Formula; Space group; Case; experimental value; Method; Result
GaGeSbTe₄; -; nanosheet, two monolayers stacked with a 180° twist, tellurium above gallium; -; rVV10; "N(E) within ~0.2 eV of E_F 0.685 states/eV per atom; binding energy per unit area between the two layers 0.438 J/m2"
wurtzite indium arsenide; -; -; InAs (F-43m): volume 27.79 Å³/atom (diffraction); PBE+D3(BJ); cell volume per atom 28 Å3/atom
SnMoNi6; P21/m; 2 + 2 superlattice; -; PET-OMat-S (machine-learned potential); "Hill-averaged shear modulus G_H 70.82 GPa; Young's modulus (Voigt–Reuss–Hill average) 188.9 GPa; VRH Poisson's ratio 0.334; isotropic aggregate V_P 5.461 km s⁻¹; S-wave velocity of the polycrystalline material 2.727 km s⁻¹; Debye temperature Θ_D from the average sound velocity 394.0 K"
GaO₃Sc; No. 194; -; -; DFT-r2SCAN; calculated energy gap 3.7 eV